L12 ThRh3: theory against experiment

Resistivity at 300 K
- calculated, DFT-PBEsol: 11.51 μΩ cm
- calculated, DFT-r2SCAN: 12.63 μΩ cm
- measured: 33.1 μΩ cm (AuCu3 type, polycrystal, 300 K, residual resistivity subtracted; about 2% off stoichiometry, Rh-poor)

Volume
- calculated, B3LYP: 18.03 Å³/atom
- calculated, DFT-PBEsol: 16.83 Å³/atom
- calculated, revTPSS: 16.92 Å³/atom
- calculated, DFT (LDA): 16.48 Å³/atom
- calculated, r²SCAN+rVV10: 17.06 Å³/atom
- calculated, vdW-DF2: 19.46 Å³/atom
- calculated, DFT-PBE: 17.57 Å³/atom
- calculated, r²SCANh: 17.13 Å³/atom
- calculated, PBE0: 17.08 Å³/atom
- calculated, RPBE: 17.92 Å³/atom
- calculated, SCAN: 17.02 Å³/atom
- calculated, optB88-vdW: 17.67 Å³/atom
- calculated, DFT-HSE06: 16.97 Å³/atom
- calculated, DFT-r2SCAN: 17.26 Å³/atom
- measured: 17.82 Å³/atom (diffraction)